Computed values

compound	space group	case	method	remark	result	expt.
elemental selenium	C2/m	4.5 GPa	PBE+D3(BJ)	-	V/N 20.7 Å³/atom	Se (P21/c) at ambient pressure: volume 29.25 Å³/atom (150 K, diffraction)
α-elemental iron	-	-	PBE	-	θD^el 486.3 K	Debye temperature 467 K (α, bcc)
MgMnSSe	R3m	-	PBE	not the ground state	calculated E_gap 0.16 eV	-
BAlN2	P-4m2	-1.5% biaxial strain in the (001) plane	r²SCAN	-	electron effective mass m* 0.41 m_0	-
PtSSe	P-1	ordering with P-1 symmetry, 54% of pairs unlike	LDA	doubtful: it includes the strain energy of another functional's geometry	total energy with respect to the C2/m-ordered phase -1.021 meV atom⁻¹	-
YNi2P2	I4/mmm	-	PBEsol	-	mean density of states in a window of roughly ±0.2 eV centred on EF 0.298 states/eV per atom; Drude ħω_p (rms average over x, y and z) 4.179 eV; intraband plasma energy for polarisation parallel to the basal plane 4.003 eV; c-axis Drude plasma frequency 4.511 eV; orientationally averaged ρλ figure of merit 15.17 10⁻¹⁶ Ω m²; product of resistivity and electron mean free path in the ab plane 16.57 10⁻¹⁶ Ω m²	-
Pb5C3Ge2	P3m1	-	rev-vdW-DF2	-	mean density of states in a window of roughly ±0.2 eV centred on EF 0.293 states/eV per atom	-
Ta2MoSe8	Cmmm	-	PET-OMAD-S (machine-learned potential)	-	V/N 28.2 Å³/atom	-
RuCoNi3Al5	Amm2	+3% uniaxial strain along [010]	PBE	-	mean density of states in a window of roughly ±0.2 eV centred on EF 0.475 states/eV per atom; spin polarisation in the vicinity of the Fermi level -8.21 %; maximum local spin moment 0.608 Bohr magnetons; strain energy 8.143 meV atom⁻¹; axial stress under uniaxial loading (tensile positive) 7.018 GPa	-
ζ-Fe2N-type tungsten hemicarbide	-	-	PBEsol	-	mean density of states in a window of roughly ±0.4 eV centred on EF 0.475 states/eV per atom	-
TiSi2C3	Imm2	-	rev-vdW-DF2	-	ΔEf 0.21 eV/atom	-
Nd3Tl	Pm-3m	-	LDA+U	-	V/N 28.0 Å³/atom	volume 29.81 Å³/atom (diffraction)